DFT results

Task: estimate the r2SCAN meta-GGA result for tetragonal Tc<sub>2</sub>Zr<sub>3</sub>Mg (P4/mmm).
Answer: V/N 19.5 Å3/atom

Task: estimate the r2SCAN meta-GGA result for orthorhombic AgNa<sub>2</sub>KO<sub>2</sub> (Pnnm).
Answer: V/N 17.9 Å3/atom

Task: estimate the r2SCAN meta-GGA result for pyrite-type gold diantimonide.
Answer: V/N 25.4 Å3/atom
In the lab, it shows a volume of 24.60 Å³/atom (diffraction).

Q: What does optB86b-vdW give for Pb3S2Cl2 (C2/m)?
A: The V/N is 31.7 Å3/atom.

Task: estimate the r2SCAN+rVV10 result for eta-carbide-type Zn<sub>3</sub>Zr<sub>3</sub>O.
Answer: V/N 15.6 Å3/atom

Q: What does r2SCAN meta-GGA give for trigonal OsTaTi<sub>4</sub> (P3m1)?
A: The V/N is 16.2 Å3/atom.

Q: What does r2SCAN meta-GGA give for orthorhombic Ni<sub>5</sub>MgAs<sub>2</sub> (Immm)?
A: The V/N is 13.1 Å3/atom.

Task: estimate the r2SCAN meta-GGA result for Ba3Pt4In4 (I-43m).
Answer: V/N 27.5 Å3/atom

Task: estimate the r2SCAN meta-GGA result for ZrTi2O6 (P1).
Answer: V/N 10.9 Å3/atom

Q: What does r2SCAN meta-GGA give for monoclinic Pr<sub>2</sub>C<sub>2</sub>H (C2/c)?
A: The V/N is 18.3 Å3/atom.

Q: What does r2SCAN meta-GGA give for Ba2Ag3InSn4 (C2)?
A: The V/N is 28.0 Å3/atom.

Task: estimate the r2SCAN meta-GGA result for tetragonal dimanganese antimonide.
Answer: V/N 18.9 Å3/atom
In the lab, it shows a volume of 18.17 Å³/atom (diffraction).

Q: What does HSEsol give for Pb2TeBr2 (P-3m1)?
A: The V/N is 35.2 Å3/atom.

Q: What does r2SCAN meta-GGA give for orthorhombic Au<sub>2</sub>CuLa<sub>2</sub> (Immm)?
A: The V/N is 24.4 Å3/atom.

Task: estimate the r2SCAN meta-GGA result for Ba2CoO4 (Pnma).
Answer: V/N 16.8 Å3/atom
Experiment gives it a volume of 16.52 Å³/atom (diffraction).

Task: estimate the r2SCAN meta-GGA result for Ga3AlN4 (Pm).
Answer: V/N 11.1 Å3/atom

Q: What does r2SCAN meta-GGA give for BaLaNb2O6 (Cmmm)?
A: The V/N is 13.6 Å3/atom.

Q: What does HSE06 hybrid DFT give for MgSnAsP (Cc)?
A: The V/N is 26.2 Å3/atom.

Task: estimate the r2SCAN meta-GGA result for monoclinic NbMgSmCaO<sub>6</sub> (Pc).
Answer: V/N 12.0 Å3/atom

Q: What does r2SCAN meta-GGA give for orthorhombic AlNi<sub>2</sub>Gd<sub>2</sub> (Immm)?
A: The V/N is 19.0 Å3/atom.

Task: estimate the r2SCAN meta-GGA result for tetragonal Ni<sub>4</sub>Nb (I4/m).
Answer: V/N 11.7 Å3/atom

Q: What does HSE06 hybrid DFT give for orthorhombic SnCa<sub>2</sub>S<sub>4</sub> (Pnma)?
A: The V/N is 27.0 Å3/atom.

Q: What does r2SCAN+U give for monoclinic Cu<sub>8</sub>Fe<sub>2</sub>O<sub>21</sub>P<sub>4</sub> (C2)?
A: The V/N is 11.9 Å3/atom.

Q: What does HSE06+D3 give for chalcopyrite SnBeP<sub>2</sub>?
A: The V/N is 18.9 Å3/atom.

Q: What does r2SCAN meta-GGA give for Ti4NiSb2 (I4/mcm)?
A: The V/N is 18.5 Å3/atom.

Task: estimate the r2SCAN meta-GGA result for tetragonal Ni<sub>4</sub>NaAs<sub>3</sub> (P4/mmm).
Answer: V/N 14.8 Å3/atom

Q: What does optB86b-vdW give for trigonal In<sub>2</sub>Mg<sub>2</sub>S<sub>5</sub> (P-3m1)?
A: The V/N is 22.4 Å3/atom.

Q: What does r2SCAN+rVV10 give for monoclinic Ti<sub>4</sub>CuSe<sub>8</sub> (C2/m)?
A: The V/N is 20.4 Å3/atom.

Q: What does r2SCAN meta-GGA give for tetragonal Zn<sub>3</sub>Ba<sub>2</sub>As<sub>2</sub>O<sub>2</sub> (I4/mmm)?
A: The V/N is 19.2 Å3/atom.

Task: estimate the r2SCANh result for orthorhombic Ga<sub>2</sub>SrB<sub>2</sub>O<sub>7</sub> (Cmcm).
Answer: V/N 11.6 Å3/atom
Experimentally, it has a volume of 11.67 Å³/atom (diffraction).

Task: estimate the r2SCAN meta-GGA result for half-Heusler yttrium platinum bismuth.
Answer: V/N 25.1 Å3/atom

Q: What does r2SCAN+U give for rhombohedral V<sub>4</sub>Zn<sub>3</sub>NaO<sub>12</sub> (R-3)?
A: The V/N is 9.8 Å3/atom.